First-principles data

As measured, ScAg2 (I4/mmm) has a = 3.519, c = 8.992 Å (MoSi2 type). Within GGA-PBEsol, tetragonal ScAg₂ in I4/mmm is found to have a density of 8.014 g/cm³, a mean distance to the nearest neighbour of 2.878 Å, a lattice constant a of 3.503 Å, a lattice constant c of 8.805 Å and a mean distance from the Ag site to its 10 nearest neighbours of 2.890 Å. tetragonal AlIn₂N₂P in I4̄m2 was studied in SevenNet-0 (machine-learned potential) (remark: doubtful: it relaxed to a cell whose proportions differ from the given one's by over 8%), where its lowest optical phonon at the zone centre (negative if imaginary) equals 58.02 cm⁻¹. tetragonal WVC₂ in P4̄m2 was studied in r²SCAN, where its resistivity times mean free path, ρλ (in the basal plane) equals 9.399 10⁻¹⁶ Ω m² and its resistivity times mean free path, ρλ (along c) equals 9.471 10⁻¹⁶ Ω m². Within r²SCAN, cubic TaNbMo₂ in Fm3̄m (on the lattice of TaWMo2) is found to have a density of states within about 0.2 eV of the Fermi level of 0.553 states/eV per atom, a mean Fermi velocity of 8.414 10⁵ m/s, a shear modulus (Hill average) of 92.02 GPa, a Young's modulus (Hill average) of 247.1 GPa, an elastic constant C11 of 438.4 GPa and an elastic constant C12 of 173.8 GPa. Within PET-OMat-S (machine-learned potential), LaAl2Ga2 in P-3m1 is found to have an elastic constant C11 of 103.1 GPa, an elastic constant C12 of 32.20 GPa, an elastic constant C13 of 39.47 GPa, an elastic constant C33 of 93.78 GPa and an elastic constant C44 of -66.25 GPa. Within MACE-MPA-0 (machine-learned potential), AlZrCSi in P4/mmm (remark: without LO-TO splitting) is found to have a highest zone-center phonon frequency of 439 cm⁻¹. Experimentally, LuPd2Sn (Fm-3m) has a = 6.64 Å (polycrystal, powder X-ray diffraction). Within GGA-PBEsol, cubic LuPd₂Sn in Fm3̄m is found to have a lattice constant a of 6.622 Å, a density of 11.58 g/cm³ and a mean distance to the nearest neighbour of 2.868 Å. Within HSE, cubic LiAlSi in F4̄3m (at 5 GPa) is found to have a computed band gap of 0.58 eV.